First-principles data

BeGePAs [Cc] was studied in HSEsol+SOC, where its bulk modulus K equals 89 GPa.

Within DFT (PBEsol), PtRbO₆I [P312] (-1.6% (11-20) biaxial strain) is found to have a strain energy of 2.447 meV per atom and an average in-plane stress (σxx + σyy)/2 (tensile > 0) of -1.497 GPa.

Within DD-r²SCANH, KLi2F3 [I4/mmm] (on the lattice of RbLi2F3) is found to have a calculated direct gap Eg,dir of 13.21 eV.

Within vdW-DF-cx, MgHgTe2 [P-4m2] is found to have a lowest q = 0 optical phonon frequency ν_opt (minus sign if imaginary) of 23.85 cm⁻¹.

CuIrZn₄ [I4/mmm] was studied in DFT (PBEsol), where its cell volume per atom equals 16.1 A^3/atom.

Within AM05, CsCl-type MnNi (uniaxial strain ∥ [111]: +4.5%) is found to have a cell volume per atom of 12.1 A^3/atom. When unstrained MnNi (Pm-3m) is measured, the volume is 13.23 Å³/atom (diffraction).

Within HISS, Zn₂Ca₂SrBaTe₆ [Amm2] is found to have a calculated Eg of 2.44 eV.

TlPbBr3 [R3c] was studied in DFT (PBEsol), where its cell volume per atom equals 37.4 A^3/atom.

BeCdZn2Se4 [R3m] was studied in MS-PBEl, where its cell volume per atom equals 23.2 A^3/atom.

Within SevenNet-0 (machine-learned potential), Be₄HgSe₂Te₃ [R3m] is found to have a lowest q = 0 optical phonon frequency ν_opt (minus sign if imaginary) of 16.57 cm⁻¹.

Within hybrid DFT (HSE06), KCs₃Se₂ [P-4m2] is found to have a calculated direct gap Eg,dir of 2.652 eV.

CsSbF₆ (cesium hexafluoroantimonate) [Fm-3m] was studied in PET-MAD-S 1.6 (machine-learned potential), where its formation enthalpy equals -2.75 eV per atom.